compound & space group & system & method & remark & computed band gap [eV] & lab value \\
\hline
Nb$_{2}$PtNi & I4/mmm & - & HSE & - & 0.00 & - \\
K$_{2}$CdSnO$_{4}$ & I-4 & - & DD-r2SCANH & - & 4.62 & - \\
cubic TiAl$_{3}$ & - & under uniaxial strain of +1% in the [110] direction, other dimensions fixed & HSE & - & 0.00 & unstrained TiAl3 (phase not stated): band gap = 0 eV (metallic, no gap) \\
BaSnO$_{3}$ & Cmcm & - & DD-PBE0 & - & 4.14 & BaSnO3 (Pm-3m): band gap = 3.0 eV \\
NbRuPdCu & Pmmm & lattice fixed to that of NbRuNiCu & GGA-PBEsol & - & 0.00 & - \\
RuRh$_{4}$Ga$_{5}$ & P4/mmm & - & r2SCAN+rVV10 & - & 0.00 & - \\
Cd$_{2}$SO & Cm & - & LDA & doubtful: this method may have relaxed the cell to another structure than the given one & 0.39 & - \\
wurtzite GaP & P6$_{3}$mc & 1.5 GPa & GW (G₀W₀@PBE) & - & 2.08 & GaP (P63mc): band gap = 2.19 eV (nanostructure, film, 10 K, photoluminescence excitation) \\
FeB-type HfB & - & - & HSE & - & 0.00 & HfB (phase not stated): band gap = 0 eV (a metal, no gap) \\
Al$_{3}$N$_{2}$As & I-4m2 & - & HISS & doubtful & 0.73 & - \\
YInS$_{2}$ & R-3m & lattice fixed to that of YInSe$_{2}$ & HSE & - & 1.69 & - \\
MgGeSb$_{2}$ & I-42d & - & DD-RSH-CAM & - & 0.91 & - \\
MgCdZn$_{4}$Te$_{6}$ & P3m1 & - & r2SCAN+D3(BJ) & - & 1.54 & - \\
SiCl$_{3}$ & R-3 & 6 GPa & r2SCAN+D3(BJ) & - & 5.05 & - \\
cassiterite (SnO$_{2}$) & - & under uniaxial strain of -3% in the [001] direction, other dimensions fixed & HSE & - & 3.35 & SnO2 (P42/mnm): band gap = 3.5 eV (n-type electrode) \\
ordered Si$_{0.5}$Ge$_{0.5}$ & P2$_{1}$ & uniaxially strained by -3% along [100] & HSE & - & 1.27 & Si0.5Ge0.5 (alloy, amorphous): optical gap = 1.45 eV (film, hydrogenated a-Si,Ge:H, about 50 at.% Ge, glow discharge, Tauc plot) \\
Mg3HgSe2Te2 & P3m1 & on the lattice of Cd3HgSe2Te2 & HSE & - & 1.28 & - \\
RbAg$_{2}$AuS$_{2}$ & C2/m & (010)-plane biaxial strain: +1.6%, cell clamped out of plane & MVS & - & 2.21 & - \\
WRuCu$_{2}$ & Ama2 & - & GGA-PBEsol & - & 0.00 & - \\
MgC2 & P42/mnm & +1% biaxial strain in the (001) plane, other dimensions held & r²SCAN & - & 2.96 & - \\
Sc2RhSn & P4/mmm & - & HSE & - & 0.00 & - \\
Sn$_{7}$C & Pm & - & optB88-vdW & - & 0.00 & - \\
Mg$_{6}$Zn$_{2}$N & P4/mmm & - & HSE & - & 0.00 & - \\
Mg3CdS4 & R-3m & - & DD-r2SCANH & - & 3.54 & - \\